Computed values

When RbZn₄As₃ (P4/mmm) is calculated with PBEsol, the theoretical band gap is 0.00 eV. Experiment gives it a band gap of 0.58 eV (polycrystal, Arrhenius fit of intrinsic resistivity above 595 K). When GeZrO₃ (R3m) is calculated with MACE-MPA-0 (machine-learned potential), the shear modulus (Hill average) is 39.54 GPa, the Young's modulus (Hill average) is 106.0 GPa, the elastic constant C11 is 216.2 GPa, the elastic constant C12 is 119.4 GPa, the elastic constant C13 is 68.59 GPa and the elastic constant C33 is 119.8 GPa. When SrBi₂O₄ (C2/m) (biaxial ε_∥ = -1%, (100) plane) is calculated with HSE06+D3, the theoretical smallest direct gap is 4.035 eV, the energy relative to the unstrained cell is 1.383 meV/atom and the mean in-plane stress, positive in tension is -0.863 GPa. When GeS2 (I-42d) (+2% biaxial strain in the (100) plane, other dimensions held) is calculated with HSE06, the mean distance to the nearest neighbour is 2.232 Å, the shortest distance from Ge to its first shell of neighbours is 2.231 Å and the longest distance from Ge to its first shell of neighbours is 2.235 Å.